DFT results

CaCu5-type lanthanum pentanickel, +0.5% biaxial strain in the (0001) plane by DFT (PBEsol) -> total magnetic moment per atom 0.20 Bohr magnetons per atom
In₂Ga₃Al₃N₈ (Pm), +0.5% biaxial strain in the (100) plane by PET-OMAD-S (machine-learned potential) -> E_strained − E_unstrained 0.505 meV atom⁻¹, direction-averaged in-plane stress σip (positive for tension) 1.384 GPa
Sc₃BAlN₅ (Cm) by DFT (PBE) -> calculated lowest direct bandgap 1.183 eV
Ni2PCl (P3m1) by DFT (PBEsol) -> ρ 5.187 g/cm³, average nearest-neighbor distance ⟨dNN⟩ 2.147 Å, a-axis lattice constant 3.104 Å, c 7.050 Å, mean bond length between the Ni site and its 4 nearest neighbours 2.231 Å
wurtzite beryllium monoxide (P6₃mc), +1.6% uniaxial strain along [0001], other dimensions held by DFT (PBEsol) -> static dielectric constant ε0 7.3; vs experiment: unstrained BeO (P63mc): static permittivity 7 (ceramic, at 10 MHz)
LiAlPtSn (F-43m), on the lattice of LiMgPtSn by DFT (PBEsol) -> average nearest-neighbor distance ⟨dNN⟩ 2.778 Å, mean bond length between the Al site and its 8 nearest neighbours 2.778 Å
Co-åkermanite (Ca₂CoSi₂O₇), spins alternating (100) planes by DFT-LDA -> calculated VBM–CBM gap 0.75 eV
MgSO4 (Cmcm), -1.5% biaxial strain in the (001) plane by PET-MAD-S 1.6 (machine-learned potential) -> cell volume per atom 10.8 Å3/atom; vs experiment: unstrained MgSO4 (Cmcm): volume 11.03 Å³/atom (300 K, diffraction)
NiW3 (Fm-3m) by DFT (PBE) -> shear modulus (VRH average) 48.86 GPa, VRH-averaged elastic modulus E 138.2 GPa, stiffness matrix element C11 278.4 GPa, stiffness matrix element C12 261.7 GPa, stiffness matrix element C44 125.7 GPa, Poisson's ratio (Hill) 0.414
C15 YIr2 (Fd-3m), -1.5% biaxial strain in the (001) plane, other dimensions held by DFT (PBE) -> calculated VBM–CBM gap 0.00 eV; vs experiment: unstrained YIr2 (Fd-3m): band gap 0 eV (a metal, no gap)
bcc Fe (Im-3m) by DFT (PBEsol) -> cell volume per atom 10.9 Å3/atom; vs experiment: volume 11.64 Å³/atom (10 K, diffraction)
cubic perovskite strontium tin oxide by LAK -> average electron effective mass 0.24 m_e
beta-ZrSi (Cmcm) by r2SCAN meta-GGA -> compression modulus 149 GPa
Cd4P6ICl (C2), -0.8% biaxial strain in the (010) plane by DFT (PBE) -> orientationally averaged effective hole mass (harmonic average) 0.499 m_e, E_strained − E_unstrained 0.848 meV atom⁻¹, direction-averaged in-plane stress σip (positive for tension) -0.571 GPa
WMoS₃Se (P3m1) by PBE+D3(BJ) -> shear modulus (VRH average) 46.45 GPa, VRH-averaged elastic modulus E 111.5 GPa, stiffness matrix element C11 229.6 GPa, stiffness matrix element C12 49.39 GPa, stiffness matrix element C13 11.22 GPa
CoAuZn₃ (P3m1) by r2SCAN meta-GGA -> calculated VBM–CBM gap 0.00 eV